## GaOs2P (space group P2_1)
DFT-PBE results
mean atomic volume: 14.5 Å3/atom

## spinel Co2CuS4, P = 10 GPa
DFT-r2SCAN results
mean atomic volume: 14.0 Å3/atom
observed: Co2CuS4 (Fd-3m) at ambient pressure: volume = 15.14 Å³/atom (diffraction)